DFT results

r2SCAN meta-GGA gives ReB2-type WB2 in P63/mmc, no. 194 a volume of 9.5 Å³ per atom. Measurements on WB2 (P6/mmm) find a volume of 8.03 Å³/atom (diffraction). HSE06 hybrid DFT gives rhombohedral K3Sb2Te3 in R3, no. 146 a computed band gap of 2.03 eV.